orthorhombic Mn$_2$NiPt$_6$(001) surface [Fmmm] (11.6 Å film) was studied in hybrid DFT (HSE06) (remark: not the ground state), where its net magnetic moment equals 1.24 μB per atom.
The (110) surface of Rh2NiSn [Fm-3m] (6.5 Å film) was studied in hybrid DFT (HSE06), where its net magnetic moment equals 0.51 μB per atom.
trigonal BaMnP$_2$Se$_8$(10$\bar{1}$0) surface [P$\bar{3}$] (15.8 Å film) was studied in DFT-PBEsol, where its net magnetic moment equals 0.25 μB per atom.
Within SCAN+rVV10, tetragonal MgMnSe$_2$ [P$\bar{4}$m2] is found to have a net magnetic moment of 1.25 μB per atom.
Within DFT-PBEsol, monoclinic BiMnSe$_3$ [P2$_1$/m] is found to have a net magnetic moment of 0.59 μB per atom.
monoclinic CrMnO$_6$Y$_2$ [P2$_1$/c] was studied in DFT (r2SCAN) (remark: not the ground state), where its net magnetic moment equals 0.70 μB per atom.
Within optPBE-vdW, monoclinic BaFe$_2$O$_{14}$Si$_4$Sr$_2$ [C2] is found to have a net magnetic moment of 0.35 μB per atom.
Zr3Fe [P4/mmm] was studied in MS-B86bl, where its net magnetic moment equals 0.21 μB per atom.
Experimentally, PSU (P4/nmm) has a saturation moment per atom of 0.3467 μB (5 K, spontaneous moment from easy-axis magnetisation). Within HISS, tetragonal PSU [P4/nmm] is found to have a net magnetic moment of 0.67 μB per atom.
tetragonal NpOs$_2$Si$_2$(100) surface [I4/mmm] (6.2 Å film) was studied in DFT (LDA), where its net magnetic moment equals 0.76 μB per atom.
Within vdW-DF-cx, tetragonal CoPt$_2$(100) surface [I4/mmm] (4.0 Å film) is found to have a net magnetic moment of 0.99 μB per atom.
tetragonal CoHfInTi(110) surface [P4mm] (4.2 Å film) was studied in DFT-PBEsol, where its net magnetic moment equals 0.00 μB per atom.
rhombohedral Co$_6$Pd(11$\bar{2}$0) surface [R$\bar{3}$m] (6.3 Å film) was studied in DFT (r2SCAN), where its net magnetic moment equals 1.67 μB per atom.
Within r2SCAN+rVV10, the (11-20) surface of Pt7Ni2 [P-31m] (9.4 Å film) is found to have a net magnetic moment of 0.48 μB per atom.
tetragonal Co$_4$Fe(101) surface [I4/m] (7.6 Å film) was studied in hybrid DFT (HSE06), where its net magnetic moment equals 2.22 μB per atom.
Within hybrid DFT (HSE06), tetragonal Pt$_7$V [I4/mmm] is found to have a net magnetic moment of 0.43 μB per atom.
A thin (110)-oriented layer of Hf$_2$MnRh (about 9 Å thick) was studied in hybrid DFT (HSE06), where its net magnetic moment equals 0.39 μB per atom.
tetragonal Np$_2$Se$_5$(001) surface [P4$_2$/nmc] (5.2 Å film) was studied in optB86b-vdW+SOC (remark: doubtful: the k-mesh, or the interpolation on it, may be too coarse), where its net magnetic moment equals 0.93 μB per atom.
Within DFT-PBEsol, rhombohedral C$_2$Mn$_3$(0001) surface [R$\bar{3}$c] (8.8 Å film) is found to have a net magnetic moment of 1.12 μB per atom.
Within vdW-DF-cx+SOC, tetragonal Fe$_2$SnU$_2$(100) surface [P4/mbm] (3.6 Å film) is found to have a net magnetic moment of 0.59 μB per atom.
tetragonal BaFeMnP$_2$ [I$\bar{4}$m2] was studied in DFT (r2SCAN), where its net magnetic moment equals 1.09 μB per atom.
Within r2SCAN+rVV10, hexagonal CoGeW [P$\bar{6}$2m] is found to have a net magnetic moment of 0.51 μB per atom.
tetragonal PTeU(100) surface [I4/mmm] (6.0 Å film) was studied in hybrid DFT (HSE06), where its net magnetic moment equals 0.64 μB per atom.
A thin (101)-oriented layer of IrNb (about 9 Å thick, with Mn for the outermost Nb) was studied in HISS, where its net magnetic moment equals 0.90 μB per atom.